ordered Mg0.25Zn0.75S0.5Se0.5 in #160, +1% uniaxial strain along [0001] by GW (G₀W₀@r2SCAN) → calculated band gap 2.87 eV
ordered K0.5Na0.5CdAs in #99 by PBEsol → calculated band gap 0.00 eV
Ti3Sn in #123 by r2SCAN → calculated band gap 0.00 eV
ordered Mg0.5Zn0.5O in #160, -4.5% uniaxial strain along [11-20], other dimensions held by HSE06 → calculated band gap 3.42 eV [expt.: Mg0.5Zn0.5O (alloy, P63mc): band gap 4.5 eV (film)]
BaZnGa2Si in #119 by HSE06 → calculated band gap 0.00 eV
Sr2PdAl in #160 by WC → calculated band gap 0.00 eV
KLi2SbSe2S2 in #42 by DD-PBE0 → calculated band gap 3.27 eV
CdSiN2 in #122 by HISS → calculated band gap 3.90 eV
Ti5MoCo4 in #123, -0.75% biaxial strain in the (110) plane by rMS-RPBEl → calculated band gap 0.00 eV
In2ZnGeN4 in #6 by WC → calculated band gap 0.00 eV
ordered AlP0.25As0.5Sb0.25 in #82, on the lattice of Ga4PAs2Sb by PBEsol0 → calculated band gap 2.26 eV
Ca4AsSeSCl in #119, +1% uniaxial strain along [100] by PBEsol → calculated band gap 1.25 eV